First-principles data

PBE gives Nb2VSi6 [C222] (remark: doubtful: it includes the strain energy of another functional's geometry) a heat of formation of -0.51 eV per atom. HSE06@PBE predicts that Na2GeO3 [Cmc2_1] has a computed energy gap of 4.92 eV. PBE gives Sr2ZnN2 [I4/mmm] (+1% (001) biaxial strain) (remark: without LO-TO splitting) a highest Γ-point phonon frequency of 639 1/cm. HSE06@PBE predicts that MgZn3S4 [Pmm2] has a computed energy gap of 3.39 eV. As measured, Zn0.75Mg0.25S (alloy, P63mc) has a band gap of 3.95 eV (film, 300 K, optical transmission). PBEsol gives α-NaCoO2 (uniaxially strained by -3% along [0001]) a wavenumber of the lowest-lying optical phonon at the Brillouin zone centre (negative if imaginary) of 216.9 1/cm. LAK gives W3Ru3AlSi2 [P-62m] (at p = 4 GPa) a N(EF) of 0.669 states/eV per atom. LDA predicts that Ge3Sn [P2_1/m] (-0.8% (001) biaxial strain) has an atomic volume of 24.2 Å^3/atom. SevenNet-l3i5 (machine-learned potential) predicts that InGa4AlSb6 [P3m1] has an atomic volume of 31.1 Å^3/atom. MACE-MPA-0 (machine-learned potential) predicts that YHfRu2 [P4/mmm] (-1.2% biaxial strain in the (001) plane) has a total energy per atom referenced to zero strain of 5.494 meV atom⁻¹ and a mean in-plane stress σ∥ (positive = tensile) of -4.016 GPa. PBE predicts that NbVP2 [Imm2] (-4.5% biaxial strain in the (001) plane) has an a of 3.098 Å, a unit-cell parameter b of 3.139 Å, a lattice constant c of 11.61 Å, a density ρ of 6.054 g/cm3, an average nearest-neighbor distance of 2.405 Å and a shortest V–neighbor distance in the first coordination shell of 2.380 Å. PBEsol gives LiZnP [F-43m] (+2% biaxial strain in the (001) plane, other dimensions held) a computed min. direct gap of 1.354 eV. r²SCAN gives Ba2TiSnO6 [P4/mmm] a computed min. direct gap of 2.503 eV. GFN1-xTB (tight binding) gives NiSi2 [Fm-3m] (uniaxially strained by -1.6% along [001]) (remark: without LO-TO splitting) a highest Γ-point phonon frequency of 212 1/cm. r²SCAN predicts that SnTa2CGe2 [I-4m2] has a density of states N(E) averaged over approximately EF ± 0.2 eV of 0.570 states/eV per atom. PBE+D4 gives Cs2SiF6 [Fm-3m] (uniaxially strained by -1% along [111]) a computed energy gap of 7.26 eV. PBEsol predicts that CuGaSTe [R3m] (uniaxially strained by -1% along [0001]) has a total energy per atom referenced to zero strain of 0.792 meV atom⁻¹ and a σ (uniaxial, tension positive) of -1.087 GPa.